PET-OMat-S (machine-learned potential) gives a ScAlGe(100) slab (space group Cmcm) (t_film = 7.9 Å) a surface energy per unit area of 1.16 J m⁻².
HSE06 gives a neutral interstitial nitrogen atom (N_i) in Sr3LaFe4O12 (space group Im-3m) (supercell size: 40 atoms) a near-Fermi-level density of states (DOS, window half-width ≈ 0.4 eV) of 0.049 states/eV per atom, a spin polarization ratio near the Fermi energy of 99.93 % and a maximum atom-resolved spin moment of 4.002 μB.
r²SCAN predicts that substitutional palladium on the gold site (Pd_Au) (next to 4 Al and 9 Au) in Au7Al5 (space group C2/m) (1 out of 21) has an a-axis lattice constant of 13.49 Å, a unit-cell edge length b of 3.281 Å, a c-axis length of 10.39 Å, a mean distance between the dopant and its 13 nearest neighbours of 2.911 Å and a ΔV_atom/V_atom of -0.885 %.
vdW-DF-cx gives MgAl2O4 (space group I41/amd) a calculated largest Eg near the Fermi energy of 5.421 eV and a calculated electronic gap between occupied and empty levels of 5.421 eV.
r²SCAN+SOC predicts that PdPt11Te6 (space group P1) (distant dopant pair) has a near-Fermi-level density of states (DOS, window half-width ≈ 0.4 eV) of 0.444 states/eV per atom.
r²SCAN predicts that the (110) surface of TiVZn4 (space group P4/mmm) (7.7 Å film) (remark: doubtful) has a workfunction of 4.11 eV.
HSE06 gives a neutral Li vacancy (6-fold site) in Li2CrCl4 (space group C2/c) (28-atom cell) (remark: not the ground state) a calculated electronic gap between occupied and empty levels of 1.756 eV, a total spin magnetic moment of the cell of 15 μB and a maximum atom-resolved spin moment of 3.615 μB.
r²SCAN predicts that an Au4GaSnSb2(100) slab (space group I4/mmm) (t_film = 8.4 Å) has a mean distance to the closest neighbouring atom of 2.726 Å, a film thickness (nucleus to nucleus) of 5.806 Å and a minimum interatomic distance of 2.639 Å.
PBEsol gives the (11-20) surface of Rb2LiAlF6 (space group P-3m1) (8.8 Å film) a CBM depth below vacuum of 1.64 eV.
PBEsol predicts that TiCo3 (space group P63/mmc) has an atomic volume of 11.2 Å^3/atom. Experiment gives TiCo3 (Pm-3m) a volume of 11.38 Å³/atom (diffraction).
HISS gives a Cr2Ag2SbS6(010) slab (space group C2/m) (t_film = 5.4 Å) a total magnetic moment per atom of 0.45 μB/atom.
LDA predicts that CoSe2 (space group P-3m1) has a near-Fermi-level density of states (DOS, window half-width ≈ 0.2 eV) of 0.648 states/eV per atom and a mean Fermi speed of 4.363 10⁵ m/s.
rMS-RPBEl predicts that a neutral cesium self-interstitial (Cs_i) in CsRbHgF6 (space group P3m1) (supercell size: 27 atoms) has a near-Fermi-level density of states (DOS, window half-width ≈ 0.4 eV) of 0.564 states/eV per atom.
rVV10 predicts that a 2D slab of Bi2In2Sb2Te9 (space group C2/m) (number of layers: 2) has a cleaving energy of 0.45 J m⁻².
r²SCAN-L predicts that Ga2Al4P5Se (space group Cm) (distant dopant pair) (remark: doubtful: it includes the strain energy of another functional's geometry) has a pair interaction energy E_int (negative values indicate attraction) of 0.135 eV.
r²SCAN predicts that the (10-11) surface of Ni2AuIn4 (space group R-3m) (3.6 Å film) has a workfunction of 4.06 eV.